Computed values

formula & symmetry & case & experiment & method & remark & result \\
\hline
rutile vanadium dioxide & - & - & volume = 9.77 Å³/atom (diffraction) & BEEF-vdW & - & atomic volume 10.1 A^3/atom \\
LuScAs$_2$O$_8$ & I$\bar{4}$m2 & +3% shear deformation between [001] and [100] & - & r2SCAN & without LO-TO splitting & top zone-centre optical mode 918 cm⁻¹ \\
CsAcSeTe & R3m & - & - & PBEsol & - & Voigt–Reuss–Hill shear modulus 15.21 GPa; E$_{Hill}$ 38.69 GPa; stiffness matrix element C11 51.02 GPa; stiffness matrix element C12 16.55 GPa; stiffness matrix element C13 18.75 GPa \\
NaSr4B3N6 & Im-3m & - & - & LDA & - & formation energy per atom -1.52 eV/atom \\
Ti2Al3 & C2/m & - & - & r2SCAN+SOC & - & theoretical band gap 0.00 eV \\
Y$_2$Lu$_2$O & P4/mmm & - & - & MACE-MPA-0 (machine-learned potential) & - & formation energy per atom -1.14 eV/atom \\
YHfRuIr & I4/mmm & - & - & MACE-MPA-0 (machine-learned potential) & - & atomic volume 18.6 A^3/atom \\
Ti$_2$Ge$_3$C$_5$ & R3m & - & - & PBEsol & - & lowest ω$_{opt}$(Γ) (< 0 if imaginary) 80.67 cm⁻¹; average electronic part of the relative permittivity 11.94; κ$_l$,avg (300 K) 83.40 W m-1 K-1; 300 K lattice thermal conductivity (LTC) transverse to the c axis 107.2 W m-1 K-1; lattice thermal conductivity (κ$_{xx}$ + κ$_{yy}$ + κ$_{zz}$)/3 at 300 K with one isotope per element 134.6 W m-1 K-1; mean long-wavelength refractive index 3.455 \\
TaV$_5$C$_3$ & R3 & at the lattice parameters of TaNb$_5$C$_3$ & - & MS0 & - & average DOS within approximately ±0.2 eV of the Fermi level 0.747 states/eV per atom \\
Mg3TaRh4 & R-3m & - & - & PBEsol & without LO-TO splitting & top zone-centre optical mode 321 cm⁻¹ \\
CaTiIr$_2$Ge & I$\bar{4}$m2 & - & - & optPBE-vdW & - & average DOS within approximately ±0.2 eV of the Fermi level 0.705 states/eV per atom \\
CdTe & P42/mnm & - & CdTe (F-43m): band gap = 1.56 eV (0 K) & Hartree-Fock & - & theoretical smallest direct gap 7.238 eV \\